Computed values

[r²SCAN] Al2GeSe4 (Cccm): electron effective mass = 0.51 m_e
[HSE] C₁₅H₁₂BrNO (P2₁): calculated band gap = 2.6 eV
[r²SCAN] ThNiSi₃ (Cmmm): density of states at the Fermi level with spin-orbit coupling = 0.28 per eV per atom
[r²SCAN] YMg₅Au₂ (Immm): intensity reflection coefficient at 450 nm = 67 %, intensity reflection coefficient at 550 nm = 70 %, intensity reflection coefficient at 633 nm = 72 %, intensity reflection coefficient at 650 nm = 72 %
[r2SCAN+rVV10] PtV₅Te₁₂ (Cm): magnetic moment per atom = 0.4 μB/atom
[r²SCAN] DyCo₄B (P6/mmm): net magnetisation without the 4f contribution = 4.46 μB per formula unit, magnetisation excluding the 4f contribution = 0.71 T, spin polarization P at EF (%, excl. 4f moments) = -29
[r2SCAN+U] Cs₂V₃MoF₁₂ (R3̄m): principal component of the electric field gradient at the cesium site = -0.13 ×10²¹ V/m², EFG asymmetry (Cs) = 0.00, size of the Cs NMR quadrupolar coupling CQ = 0.011 MHz, highest ν_NQR(Cs) = 0.002 MHz, principal component of the electric field gradient at the vanadium site = 1.37 ×10²¹ V/m², EFG asymmetry (V) = 0.69
[r²SCAN] Ni₆GaSn (P4/mmm): magnetic moment per atom = 0.0 μB/atom
[r²SCAN] LaRhPdIn₂ (P4/nmm): ε2^inter(3 eV) = 8.8, ε2^inter(5 eV) = 5.3
[r2SCAN+U] Cr₂P₄O₁₃ (P2₁/c): atomic volume = 12 A^3/atom [measured: volume = 11.81 Å³/atom (diffraction)]
[r2SCAN+rVV10] BaRhAuSb₂ (P4/nmm): avg. Bader charge (Ba) = 1.28 e, avg. Bader charge (Rh) = -0.77 e, avg. Bader charge (Au) = -0.61 e, avg. Bader charge (Sb) = 0.05 e
[r2SCAN shifted to the HSE06 gap] Y(SeO3)F (P21/m): n(589 nm) nearly ⊥ bc = 1.61, real part of the refractive index for E ∥ b at 589 nm = 1.74, principal index of refraction at λ = 589 nm with vibration direction 7° from c = 1.80
[r2SCAN+rVV10] NiV₂S₆ (C2/m): ΔHf = -0.8 eV atom⁻¹
[r²SCAN] Ca₂AsPO₇ (Cm): atomic volume = 14 A^3/atom
[r²SCAN] CsCl-type ScRh: intensity reflection coefficient at 450 nm = 29 %, intensity reflection coefficient at 550 nm = 45 %, intensity reflection coefficient at 633 nm = 60 %, intensity reflection coefficient at 650 nm = 61 %
[r2SCAN+rVV10] Na₃Ac₃US₈ (R3̄m): on-site magnetic moment m_U = 1.89 μB
[r2SCAN+rVV10] NaCl-type PuSb: ΔHf = -1.0 eV atom⁻¹ [measured: formation enthalpy = -150 kJ/mol (298 K)]
[r²SCAN] Rh₉Ir₂Pd (P4/mmm): avg. Bader vol. (Rh) = 13.6 Å3, avg. Bader vol. (Ir) = 15.2 Å3, avg. Bader vol. (Pd) = 14.1 Å3
[r2SCAN+rVV10] BaLaS2 (R-3m): L* = 36, a* value = 5, CIELAB b* = 10, CIELAB chroma = 11
[HSE] Rb₂AgCdCl₅ (Cmc2₁): calculated band gap = 3.7 eV
[r2SCAN+rVV10] Rb₂InAcCl₆ (P2₁/c): E_hull = 105 meV/atom, cohesion energy = 3.84 eV atom⁻¹, volumetric mass density = 3.47 g cm⁻³, ΔHf (incl. SOC) = -2.237 eV atom⁻¹
[r²SCAN] Ba₄AmIr₃O₁₂ (C2/m): largest sphere-integrated spin magnetisation = 4.66 μB
[r²SCAN] ZrPd₅Si (P4/mmm): N(EF) = 0.25 per eV per atom
[r²SCAN] NiRu₂Rh₂ (C2/c): avg. Bader charge (Ni) = 0.13 e, avg. Bader charge (Ru) = 0.10 e, avg. Bader charge (Rh) = -0.17 e
[r²SCAN] ZnInGa₆ (Pmm2): avg. Bader vol. (Zn) = 17.7 Å3, avg. Bader vol. (In) = 25.0 Å3, avg. Bader vol. (Ga) = 20.6 Å3
[r²SCAN] Ca2PtGaO6 (P21/c): second-order elastic constant C44 = 98.1 GPa, second-order elastic constant C55 = 75.8 GPa, second-order elastic constant C66 = 68.7 GPa, second-order elastic constant C15 = -5.1 GPa, second-order elastic constant C25 = -6.1 GPa, second-order elastic constant C35 = 8.5 GPa
[r²SCAN] Sc₆RuSb₂ (P6̄2m): intensity reflection coefficient at 450 nm = 44 %, intensity reflection coefficient at 550 nm = 36 %, intensity reflection coefficient at 633 nm = 39 %, intensity reflection coefficient at 650 nm = 41 %
[r²SCAN] ZnTiSb₂O₆ (P1), 121Sb Mössbauer spectrum: mean IS (vs. InSb) = -5.37 mm/s
[r²SCAN] ordered VW₁.₅Mo₀.₅ (C2/m): avg. Bader vol. (V) = 11.3 Å3, avg. Bader vol. (W) = 16.9 Å3, avg. Bader vol. (Mo) = 16.4 Å3
[r2SCAN shifted to the HSE06 gap + spin-orbit coupling] Na₂BiAuCl₆ (P1): photon energy hν at the 1 per micron onset of direct absorption = 3.29 eV, calculated absorption edge offset above Eg = 0.05 eV, photon energy hν at the 10 per micron onset of direct absorption = 3.61 eV, direct absorption coefficient at 589 nm = 0.00 per μm, ideal solar conversion efficiency of a 0.5 micron thick PV cell without phonon-assisted absorption = 2.2 %
[r2SCAN+rVV10] Ba₂CaLaTe₄ (P2/m) (remark: metallic, and in good metals electrons carry most of the heat): bulk/shear modulus ratio = 1.80, longitudinal wave velocity = 3.65 km/s, transverse wave speed cT = 2.06 km/s, mean acoustic wave velocity = 2.30 km/s, θD = 204 K, minimum lattice thermal conductivity κ_min = 0.39 W/m-K
[r²SCAN] Rb₄SrCd₃F₁₂ (Im3̄m): principal component of the electric field gradient at the rubidium site = 1.80 ×10²¹ V/m², EFG asymmetry (Rb) = 0.00, size of the Rb NMR quadrupolar coupling CQ = 5.81 MHz, highest ν_NQR(Rb) = 2.91 MHz, principal component of the electric field gradient at the strontium site = 0.00 ×10²¹ V/m², principal component of the electric field gradient at the cadmium site = -4.50 ×10²¹ V/m²